DFT results

Q: What does DFT-r2SCAN give for BaBiO$_{3}$ (barium bismuthate) (No. 74)?
A: The λ at the reflectance dip is 680 nm and the dip reflectance is 1 %.

Task: estimate the r2SCAN+U result for EuMn$_{7}$O$_{12}$ (No. 204).
Answer: volume magnetization μ$_{0M}$ 1.92 T and degree of spin polarisation at the Fermi energy 100 %

Q: What does DFT-HSE06 give for CsBaPuCl$_{6}$ (No. 163)?
A: The theoretical direct band gap is 3.73 eV.

Task: estimate the DFT-r2SCAN result for Ag$_{5}$Au$_{2}$Ga$_{2}$ (No. 12).
Answer: mean Ag Bader volume 17.7 Å^3, mean Au Bader volume 21.6 Å^3 and mean Ga Bader volume 14.2 Å^3

Task: estimate the DFT-r2SCAN result for Ni$_{2}$Zn$_{3}$Si (No. 227).
Answer: modulus of rigidity 70.5 GPa, E-modulus 183 GPa, Poisson's ratio σ 0.30, theoretical density 7.64 g/cm³, bulk modulus (K) 153 GPa and elastic anisotropy index Aᵁ 0.02

Task: estimate the DFT-r2SCAN result for SrCuRuO$_{6}$ (No. 5).
Answer: m(Ru) 0.41 Bohr magnetons

Task: estimate the DFT-r2SCAN result for LaNb$_{4}$O$_{6}$ (No. 123).
Answer: principal component of the electric field gradient at the lanthanum site 0.58 ×10²¹ V/m², asymmetry parameter η of the La EFG tensor 0.00, unsigned quadrupole coupling constant (QCC) of La 2.88 MHz and highest ν$_{NQR}$(La) 0.618 MHz

Q: What does DFT-r2SCAN give for Au$_{4}$GaSn$_{5}$ (No. 71)?
A: The Sn 5s electron count per atom (filled states) is 1.7, the occupied Sn 5s band centre relative to E$_{F}$ is -6.95 eV, the Sn 5p electron count per atom (filled states) is 2.5 and the occupied Sn 5p band centre relative to E$_{F}$ is -3.23 eV.

Task: estimate the DFT-r2SCAN result for Ba$_{3}$SrZn$_{2}$W$_{2}$O$_{12}$ (No. 160).
Answer: ∂E$_{g}$/∂p -12.6 meV/GPa, theoretical volumetric deformation potential of the energy gap 1.82 eV and bulk modulus (K) 145 GPa

Task: estimate the DFT-r2SCAN result for Mg2Rh3O8 (C2/m).
Answer: formation energy -1.47 eV per atom

Q: What does DFT-r2SCAN give for Pt2Ag3Zn4 (C2/m)?
A: The atomic volume is 15.1 A^3/atom.

Q: What does DFT-r2SCAN give for PtP$_{2}$O$_{7}$ (platinum pyrophosphate) (No. 2)?
A: The ∂E$_{g}$/∂p is 47.1 meV/GPa, the theoretical volumetric deformation potential of the energy gap is -3.08 eV, the theoretical a$_{V}$ (lowest direct gap) is -2.76 eV and the bulk modulus (K) is 65.4 GPa.

Q: What does DFT-r2SCAN give for Na2YIrO6 (P21/c)?
A: The principal component of the electric field gradient at the sodium site is -0.68 ×10²¹ V/m², the asymmetry parameter η of the Na EFG tensor is 0.08, the unsigned quadrupole coupling constant (QCC) of Na is 1.70 MHz, the highest ν$_{NQR}$(Na) is 0.850 MHz, the principal component of the electric field gradient at the yttrium site is 1.93 ×10²¹ V/m² and the asymmetry parameter η of the Y EFG tensor is 0.68.

Q: What does r2SCAN+rVV10 give for C$_{16}$H$_{14}$N$_{2}$NiO$_{5}$ (No. 2)?
A: The n-type DOS effective mass is 7.3 m_0, the 300 K effective density of conduction-band states N$_{C}$ is 5e+20 per cm³, the energy separation to the next conduction band of the same spin is 0.03 eV, the m$_{dh}$* is 16 m_0, the valence band effective density of states N$_{v}$ at room temperature is 1.6e+21 per cm³ and the E(VB) − E(VB−1) in the spin channel of the valence-band maximum is 0.39 eV.

Q: What does r2SCAN+rVV10 give for Na$_{2}$SeI$_{6}$ (No. 148)?
A: The n-type DOS effective mass is 5.6 m_0, the 300 K effective density of conduction-band states N$_{C}$ is 3.3e+20 per cm³, the energy offset of the second conduction band from the first is 0.00 eV, the valence-band hole effective mass is 2.3 m_0, the m$_{dh}$* is 9.5 m_0 and the valence band effective density of states N$_{v}$ at room temperature is 7.3e+20 per cm³.

Task: estimate the DFT-r2SCAN result for ZrCu2 (Cmcm).
Answer: atomic volume 15.2 A^3/atom

Task: estimate the r2SCAN+rVV10 shifted to the HSE06 gap result for RbGaHfSe$_{3}$ (No. 11).
Answer: index of refraction at 28° to the a-axis for a wavelength of 589 nm 2.69, principal index of refraction at λ = 589 nm with vibration direction 39° from c 4.18 and RI at 589 nm (along b) 4.62

Q: What does DFT-r2SCAN give for Sc$_{6}$As$_{2}$PSe$_{3}$ (No. 12)?
A: The hyperbolic bandwidth is 0.00 eV and the average interband ε₂ between 800 and 2500 nm is 5.6.

Q: What does DFT-r2SCAN give for Sr$_{2}$ZnSn$_{3}$ (No. 25)?
A: The σ$_{abs}$/V for a small spherical nanoparticle in water at λ = 400–700 nm is 13 μm²/μm³ and the σ$_{abs}$/V for a small spherical nanoparticle in water at λ = 700–1350 nm is 11 μm²/μm³.

Q: What does DFT-r2SCAN give for TiBe$_{3}$ (No. 166)?
A: The mean Ti Bader volume is 11.1 Å^3 and the mean Be Bader volume is 9.9 Å^3.

Task: estimate the r2SCAN+rVV10 result for K2InCl4F (P4/mmm).
Answer: in-plane (ab) hole effective mass 1.3 m_0 and hole effective mass along c 20 m_0

Q: What does DFT-r2SCAN give for V$_{3}$Ru$_{2}$ (No. 123)?
A: The 11 component of the elastic stiffness tensor in Voigt notation is 389 GPa, the 12 component of the elastic stiffness tensor in Voigt notation is 181 GPa, the 13 component of the elastic stiffness tensor in Voigt notation is 171 GPa, the 33 component of the elastic stiffness tensor in Voigt notation is 394 GPa, the 44 component of the elastic stiffness tensor in Voigt notation is 89.6 GPa and the 66 component of the elastic stiffness tensor in Voigt notation is 95.8 GPa.

Q: What does DFT-r2SCAN give for CuAlGeS4 (I-4)?
A: The m$_{e}$* in the ab plane is 0.95 m_0 and the electron mass parallel to the c-axis is 0.83 m_0.

Q: What does r2SCAN+rVV10 give for Ba$_{2}$Ag$_{4}$Sb$_{3}$As (No. 115)?
A: The formation energy is -0.56 eV per atom.

Q: What does DFT-r2SCAN give for BaHgIn$_{3}$ (No. 107)?
A: The mean net atomic charge of Ba from Bader analysis is 1.28 e, the mean net atomic charge of Hg from Bader analysis is -0.84 e and the mean net atomic charge of In from Bader analysis is -0.15 e.

Q: What does DFT-r2SCAN give for YNiRuSi$_{2}$ (No. 119)?
A: The interband ε$_{2}$ at 0.5 eV is 47, the interband ε$_{2}$ at 0.75 eV is 42, the interband ε$_{2}$ at 1 eV is 33, the interband ε$_{2}$ at 1.25 eV is 26, the interband ε$_{2}$ at 1.5 eV is 21 and the interband ε$_{2}$ at 2 eV is 16.

Task: estimate the r2SCAN+U shifted to the HSE06 gap result for CrMoO$_{4}$ (No. 65).
Answer: index of refraction along a at a wavelength of 589 nm 3.15, RI at 589 nm (along b) 2.59 and index of refraction along c at a wavelength of 589 nm 2.72

Q: What does DFT-r2SCAN give for MnNiRuZn (P4mm)?
A: The modulus of rigidity is 82.8 GPa, the E-modulus is 215 GPa, the Poisson's ratio σ is 0.30, the theoretical density is 9.22 g/cm³, the bulk modulus (K) is 176 GPa and the elastic anisotropy index Aᵁ is 1.5.

Q: What does DFT-r2SCAN give for tetragonal TmRh2Ge2 (I4/mmm)?
A: The 11 component of the elastic stiffness tensor in Voigt notation is 224 GPa, the 12 component of the elastic stiffness tensor in Voigt notation is 120 GPa, the 13 component of the elastic stiffness tensor in Voigt notation is 107 GPa, the 33 component of the elastic stiffness tensor in Voigt notation is 244 GPa, the 44 component of the elastic stiffness tensor in Voigt notation is 65.1 GPa and the 66 component of the elastic stiffness tensor in Voigt notation is 99.5 GPa.

Q: What does r2SCAN + SOC give for Mn3Co20B6 (Fm-3m)?
A: The spin magnetization μ₀M is 1.53 T.
Experimentally, Mn3Co20B6 (alloy, Fm-3m) has a saturation moment per atom of 0.6931 μB (6 K, SQUID magnetometry).

Task: estimate the r2SCAN+rVV10 result for SrHgGeS4 (Ama2).
Answer: theoretical electronic band gap 2.20 eV

Task: estimate the DFT-r2SCAN result for Y$_{3}$Ga$_{3}$Al$_{2}$ (No. 63).
Answer: Y 4d electron count per atom (filled states) 2.1, occupied Y 4d band centre relative to E$_{F}$ -1.96 eV, Ga 4s electron count per atom (filled states) 1.1, occupied Ga 4s band centre relative to E$_{F}$ -6.75 eV, Ga 4p electron count per atom (filled states) 2.4 and occupied Ga 4p band centre relative to E$_{F}$ -2.63 eV